DFT results

Experiment gives LaPt2 (Fd-3m) a volume of 19.43 Å³/atom (diffraction). When cubic Laves phase LaPt<sub>2</sub> is calculated with PBEsol (remark: doubtful), the volume is 19.3 Å³/atom.

As measured, unstrained ZrO2 (P42/nmc) has a volume of 11.16 Å³/atom (diffraction). When tetragonal ZrO<sub>2</sub> (-0.5% (001) biaxial strain) is calculated with PBEsol, the volume is 11.0 Å³/atom.

When YScInN<sub>3</sub> (C2/m) (pressurized to 16 GPa) is calculated with r2SCAN, the volume is 12.1 Å³/atom.

When Rh (Fm-3m) is measured, the volume is 13.75 Å³/atom (diffraction). We ran WC on hcp Rh (P6<sub>3</sub>/mmc) and found that its volume is 13.7 Å³/atom.

When SiGe (R-3m) is calculated with LAK, the volume is 22.0 Å³/atom.

We ran r2SCAN+D3(BJ) on Pb<sub>2</sub>CdSeTe<sub>2</sub> (P3m1) (pressurized to 3 GPa) and found that its volume is 28.5 Å³/atom.

When Sr<sub>3</sub>ZrTi<sub>2</sub>O<sub>9</sub> (P4/mmm) (-1.5% (001) biaxial strain) is calculated with PET-OMAD-S (machine-learned potential), the volume is 12.3 Å³/atom.

We ran PBEsol on YScGaN<sub>3</sub> (P3m1) and found that its volume is 11.6 Å³/atom.

We ran PW91 on NbP (P-6m2) and found that its volume is 16.2 Å³/atom.

Measurements on Mo (Im-3m) find a volume of 15.58 Å³/atom (diffraction). When Mo (Im-3m) is calculated with PBE, the volume is 15.8 Å³/atom.

As measured, AlAs (F-43m) at ambient pressure has a volume of 22.67 Å³/atom (diffraction). When zinc-blende AlAs (F-43m) (at 2 GPa) is calculated with GFN1-xTB (tight binding), the volume is 21.1 Å³/atom.

When InAl<sub>2</sub>P<sub>3</sub> (R3) is calculated with PBE, the volume is 22.5 Å³/atom.

When NbGa<sub>2</sub> (P6/mmm) is calculated with LDA, the volume is 15.4 Å³/atom.

We ran SevenNet-0+D3(BJ) (machine-learned potential) on TaNbSb2 (Imm2) (remark: doubtful: it relaxed to a cell whose proportions differ from the given one's by over 8%) and found that its volume is 20.5 Å³/atom.

We ran PET-OMat-S (machine-learned potential) on CrH<sub>2</sub> (Fm-3m) (remark: not the ground state) and found that its volume is 5.9 Å³/atom.

In experiments on Al2Cu (I4/mcm), the volume is 14.96 Å³/atom (diffraction). We ran PBEsol on θ-Al<sub>2</sub>Cu (I4/mcm) and found that its volume is 14.7 Å³/atom.